Task: estimate the r2SCAN+rVV10 result for C1 N2 O1 S2 (C2/c).
Answer: atomic volume 15.5 Å³/atom

Q: What does r2SCAN+U give for Fe2 Ni1 O6 Ta1 (P1)?
A: The atomic volume is 10.7 Å³/atom.

Q: What does r²SCAN give for O3 Sc1 Si1 (C2/m)?
A: The atomic volume is 11.8 Å³/atom.

Q: What does r²SCAN give for Br1 I1 Zr1 (P31m)?
A: The atomic volume is 31.3 Å³/atom.

Q: What does r²SCAN give for Cl8 Gd3 K2 Y1 (P$\bar{1}$)?
A: The atomic volume is 26.9 Å³/atom.

Task: estimate the r2SCAN+rVV10 result for Hg1 In1 Se1 (R$\bar{3}$m).
Answer: atomic volume 30.8 Å³/atom

Task: estimate the HSE result for Li15Mn4O(PO4)3P4 (P2).
Answer: atomic volume 12.3 Å³/atom

Task: estimate the r2SCAN+rVV10 result for cadmium telluride (Pm$\bar{3}$n).
Answer: atomic volume 43.3 Å³/atom
When CdTe (F-43m) is measured, the volume is 34.01 Å³/atom (diffraction).

Q: What does r²SCAN give for B3 Zr7 (Cmcm)?
A: The atomic volume is 17.4 Å³/atom.

Task: estimate the r²SCAN result for Au1 Hf1 Na1 O3 (C2/c).
Answer: atomic volume 14.5 Å³/atom

Task: estimate the r²SCAN result for C8 Co2 Ti8 Zn1 (I4/mmm).
Answer: atomic volume 10.5 Å³/atom

Task: estimate the r²SCAN result for Al1 B4 Mn3 (Pmmm).
Answer: atomic volume 8.9 Å³/atom

Q: What does r²SCAN give for GaSiO2(BO3) (P21/c)?
A: The atomic volume is 12.0 Å³/atom.

Q: What does r2SCAN+rVV10 give for La2TiWS6 (P21/m)?
A: The atomic volume is 19.8 Å³/atom.

Task: estimate the r²SCAN result for ZrW (Fd-3m).
Answer: atomic volume 20.1 Å³/atom

Task: estimate the r²SCAN result for V6AsP (Pm-3).
Answer: atomic volume 12.6 Å³/atom

Task: estimate the r2SCAN+rVV10 result for Bi1 In5 Se1 (Pm).
Answer: atomic volume 28.4 Å³/atom

Task: estimate the r²SCAN result for Cl1 Cs1 O6 Ru1 (P$\bar{1}$).
Answer: atomic volume 20.0 Å³/atom

Q: What does r2SCAN+rVV10 give for Au1 Ta1 Te5 W1 (P2$_{1}$/m)?
A: The atomic volume is 28.3 Å³/atom.

Task: estimate the HSE result for Mg1 N5 Na1 Ta2 Zn1 (Cc).
Answer: atomic volume 13.8 Å³/atom

Task: estimate the r²SCAN result for Co2 Ni1 Pd1 (P4/mmm).
Answer: atomic volume 11.9 Å³/atom

Q: What does r2SCAN+rVV10 give for Nb1 P2 Se7 (Cccm) (non-spin-polarized)?
A: The atomic volume is 24.8 Å³/atom.

Q: What does r²SCAN give for Ba2 In2 N4 Sn1 (P2$_{1}$/m)?
A: The atomic volume is 21.9 Å³/atom.

Q: What does r2SCAN+rVV10 give for As1 Fe1 Se2 Ti1 (P2$_{1}$/m)?
A: The atomic volume is 18.8 Å³/atom.

Task: estimate the r²SCAN result for Be2 Mn1 Rh1 (Fm$\bar{3}$m).
Answer: atomic volume 10.6 Å³/atom

Q: What does DFT-LDA give for Mn4 Nb3 Si4 Zr1 (P$\bar{6}$2m)?
A: The atomic volume is 13.4 Å³/atom.

Q: What does r²SCAN give for Ba1 La2 Se4 (I$\bar{4}$2d)?
A: The atomic volume is 28.8 Å³/atom.

Task: estimate the r²SCAN result for Mn1 Ni1 O3 (C2/m).
Answer: atomic volume 9.4 Å³/atom

Q: What does r2SCAN+U give for FeRhO3 (Pna21)?
A: The atomic volume is 10.0 Å³/atom.

Q: What does r²SCAN give for Ba2SnO3 (P-3)?
A: The atomic volume is 21.0 Å³/atom.

Task: estimate the r2SCAN+rVV10 result for C1 Ga1 (C2).
Answer: atomic volume 13.8 Å³/atom

Task: estimate the r²SCAN result for K1 Nb1 Se2 (P6$_{3}$/mmc).
Answer: atomic volume 22.9 Å³/atom
Measurements on it find a volume of 22.34 Å³/atom (diffraction).